Simulation summary

triclinic C16Co2F24Se8 (P-1) by rVV10 -> arithmetic mean of the Voigt and Reuss shear moduli 5.05 GPa, polycrystalline Young's modulus (Hill) 13.56 GPa, largest atomic spin magnetic moment 0.789 Bohr magnetons, polycrystalline Poisson's ratio ν (Hill average) 0.342
monoclinic Ca3V2O8 (C2/m), -2.25% uniaxial strain along [010], other dimensions held by GW (G0W0 from r2SCAN) -> computed bandgap 5.82 eV [observed: unstrained Ca3V2O8 (R3c): optical gap 3.5 eV (fundamental absorption boundary, optical absorption)]
triclinic C16H4Cl4N4 (P-1), at 4 GPa by r2SCAN+D3(BJ) -> V/N 10.5 Å3/atom [observed: C16H4Cl4N4 (P-1) at ambient pressure: volume 12.89 Å³/atom (296 K, diffraction)]
orthorhombic VMo3B4 (Cmc21), Cmc21 order with 40% unlike pairs by PBEsol -> V/N 9.9 Å3/atom
rhombohedral Na4BaAs2 (R-3m), +1% biaxial strain in the (10-10) plane by HSE06 -> average electron effective mass 0.12 m0
rhombohedral YbOCl (R-3m), -2% uniaxial strain along [11-20] by rev-vdW-DF2 -> V/N 18.0 Å3/atom
monoclinic Ca2TiSnPN3 (Pm), +1.2% biaxial strain in the (001) plane by HSE06 -> computed lowest direct band-gap energy E_dir 0.943 eV, strain-induced change in total energy 2.512 meV per atom, average of the two in-plane principal stresses (tension taken as positive) 2.372 GPa
monoclinic HgMoO4 (P2/c) by AM05 -> harmonic mean of the directional hole effective masses 1.056 m0
AgAlSTe (I212121) by PBEsol -> D_calc 4.909 g/cm³, average nearest-neighbour interatomic distance 2.435 Å, cell length a 5.827 Å, lattice constant b 6.131 Å, c lattice constant 11.16 Å, average nearest-neighbor distance at the 4-coordinate Ag site 2.653 Å
ScCdGa (P-6m2) by MACE-MPA-0 (machine-learned potential) -> single-crystal elastic constant C44 45.78 GPa, polycrystalline Poisson's ratio ν (Hill average) 0.226, polycrystalline P-wave velocity 4.631 km/s, polycrystalline shear wave velocity 2.756 km/s, Debye temperature from elastic wave velocities 334.7 K
trigonal HfCr3Al2C2 (P3m1) by r2SCAN -> single-crystal elastic constant C33 320.4 GPa, single-crystal elastic constant C44 143.3 GPa, polycrystalline Poisson's ratio ν (Hill average) 0.209, polycrystalline P-wave velocity 7.104 km/s, polycrystalline shear wave velocity 4.307 km/s, Debye temperature from elastic wave velocities 615.4 K
In2PAs (P-4m2) by r2SCAN -> polycrystalline P-wave velocity 4.527 km/s, polycrystalline shear wave velocity 2.484 km/s, Debye temperature from elastic wave velocities 274.5 K
orthorhombic Al8SiCN4S2 (Amm2), -3% uniaxial strain along [100] by PBEsol -> V/N 13.6 Å3/atom
pyrochlore-type In2Si2O7, +3.6% shear strain between [001] and [110] by r2SCAN -> strain-induced change in total energy 3.434 meV per atom, shear stress 3.192 GPa
rhombohedral TlGaF6 (R-3), +3% biaxial strain in the (0001) plane by HSE06 -> strain perpendicular to the (0001) plane -1.754 %
trigonal Sc6AsN5 (P31m) by SevenNet-l3i5 (machine-learned potential) (remark: without LO-TO splitting) -> highest-frequency Γ mode without LO–TO splitting 562 1/cm
Zr2AuGa3 (R-3m) by HSE06 -> density of states N(E) averaged over approximately E_F ± 0.2 eV 0.324 states/eV per atom
GaAl5As6 (Pmm2), at 1 GPa by PBEsol+SOC -> computed bandgap 1.19 eV
hexagonal ScTe (P63/mmc), -0.75% biaxial strain in the (10-10) plane by MACE-MPA-0 (machine-learned potential) -> strain-induced change in total energy 0.874 meV per atom, average of the two in-plane principal stresses (tension taken as positive) -0.733 GPa
orthorhombic HfRh5 (Cmmm), +3% biaxial strain in the (100) plane by PET-OMAD-S (machine-learned potential) -> V/N 14.8 Å3/atom
orthorhombic CsRb3Pb2Sb4 (Amm2) by SCAN (remark: doubtful) -> density of states N(E) averaged over approximately E_F ± 0.2 eV 0.842 states/eV per atom
tetragonal CrPt6As (P4/mmm) by PBEsol -> magnetization M 0.47 μ_B/atom
monoclinic Al2TaC2 (C2/c) by PBEsol -> density of states N(E) averaged over approximately E_F ± 0.4 eV 0.275 states/eV per atom
tetragonal URuAl5 (P4/mmm) by r2SCAN (remark: not the ground state) -> magnetization M 0.34 μ_B/atom